Computed values

compound & space group & system & measured & functional & remark & highest phonon wavenumber at q = 0 (without LO–TO splitting) [cm⁻¹] \\
\hline
LiPZr2O6 & P4/mmm & - & - & MACE-MPA-0 (machine-learned potential) & without LO-TO splitting & 763 \\
Ga2Al2SiO8 & C2/m & - & - & PBEsol & without LO-TO splitting & 900 \\
MnFe$_2$Pt & P$\bar{6}$m2, No. 187 & - & - & MACE-MPA-0 (machine-learned potential) & without LO-TO splitting & 199 \\
Sr$_2$AlBiO$_6$ & Fm$\bar{3}$m, No. 225 & at the lattice parameters of Sr$_2$AlTaO$_6$ & - & PBE & without LO-TO splitting & 815 \\
NaTlIn2C2 & P-6m2 & - & - & PBEsol & without LO-TO splitting & 514 \\
β-GaS & P63/mmc & -0.75% biaxial strain in the (0001) plane & unstrained GaS (layered hexagonal, P63/mmc): highest zone-centre phonon = 359 cm⁻¹ (Raman spectroscopy) & LDA & without LO-TO splitting & 374 \\
theta-CuGa2 & P4/mmm & -0.75% biaxial strain in the (001) plane & - & vdW-DF-cx & without LO-TO splitting & 244 \\
InGaCdO$_4$ & R3m, No. 160 & at the lattice parameters of InGaZnO$_4$ & - & CHGNet 0.3.0 (machine-learned potential) & without LO-TO splitting & 641 \\
V6Zn2CSe & P4/mmm & - & - & MACE-MPA-0 (machine-learned potential) & without LO-TO splitting & 906 \\
1T-TiS2 & P-3m1 & +1% biaxial strain in the (0001) plane & - & r2SCAN+rVV10 & without LO-TO splitting & 370 \\
Be$_2$RuPt & P4/mmm, No. 123 & under 4 GPa & - & PBEsol & without LO-TO splitting & 517 \\
AlBN2 & R3m & -2% biaxial strain in the (0001) plane & - & PET-OMat-S (machine-learned potential) & without LO-TO splitting & 1005 \\
Zn2SnGeO6 & R3 & - & - & SevenNet-l3i5 (machine-learned potential) & without LO-TO splitting & 657 \\
In$_2$GaP$_3$ & Imm2, No. 44 & -0.8% uniaxial strain parallel to [010] & - & PET-OMAD-S (machine-learned potential) & without LO-TO splitting & 358 \\
β-tin Si & I4$_1$/amd, No. 141 & - & Si (diamond, Fd-3m): highest zone-centre phonon = 520.2 cm⁻¹ (single crystal, 298 K, Raman scattering) & PBEsol & without LO-TO splitting & 342 \\
Rb2PtCl4 & P4/mmm & on the lattice of Cs2PtCl4 & - & r²SCAN & without LO-TO splitting & 321 \\
Ga$_4$BAs$_5$ & R3m, No. 160 & - & - & GFN1-xTB (tight binding) & without LO-TO splitting & 588 \\
rhombohedral InSe & - & under biaxial strain of +1% in the (0001) plane, other dimensions fixed & unstrained InSe (gamma (layered), R3m): highest zone-centre phonon = 227 cm⁻¹ (Raman) & PET-MAD-S 1.6+D3(BJ) (machine-learned potential) & without LO-TO splitting & 229 \\
alpha-Co & P6$_3$/mmc, No. 194 & biaxially strained by +2.4% in the (0001) plane & - & PBEsol & without LO-TO splitting & 267 \\
Heusler MgNi$_2$In & - & - & - & PBEsol & without LO-TO splitting & 279 \\
In2GaAlO4 & P-6m2 & - & - & MACE-MPA-0 (machine-learned potential) & without LO-TO splitting & 585 \\
Cu$_3$Au$_2$Ag$_3$Sn$_4$ & P2/m, No. 10 & - & - & SevenNet-0 (machine-learned potential) & without LO-TO splitting & 178 \\
CoPt & Imm2, No. 44 & - & - & EAM (force field) & without LO-TO splitting & 251 \\
L12-ordered Cu$_3$Ag & - & under biaxial strain of +2% in the (001) plane, other dimensions fixed & - & AM05 & without LO-TO splitting & 233 \\
SrPbS3 & R3m & - & - & PET-MAD-S 1.6 (machine-learned potential) & without LO-TO splitting & 221 \\
CuAu-I ordered Ga$_{0.5}$In$_{0.5}$As & - & biaxially strained by +1% in the (001) plane & - & PBEsol & without LO-TO splitting & 232 \\
MnCo$_3$ & P$\bar{6}$m2, No. 187 & - & - & PBEsol & doubtful; without LO-TO splitting & 308 \\
ordered Hg$_{0.5}$Zn$_{0.5}$Se & P3m1, No. 156 & - & - & SevenNet-l3i5 (machine-learned potential) & without LO-TO splitting & 186 \\
BaAlGe & P$\bar{6}$m2, No. 187 & biaxially strained by +1.5% in the (0001) plane & - & PET-OMAD-S (machine-learned potential) & without LO-TO splitting & 314 \\
ZrNbN$_2$ & P4/mmm, No. 123 & biaxially strained by +1.2% in the (001) plane & - & MACE-MPA-0 (machine-learned potential) & without LO-TO splitting & 405 \\
Sr$_3$Hf$_2$TaO$_9$ & P$\bar{3}$m1, No. 164 & - & - & SevenNet-0 (machine-learned potential) & without LO-TO splitting & 712 \\
In$_2$Al$_2$P$_3$Sb & Pm, No. 6 & - & - & r2SCAN+rVV10 & without LO-TO splitting & 380 \\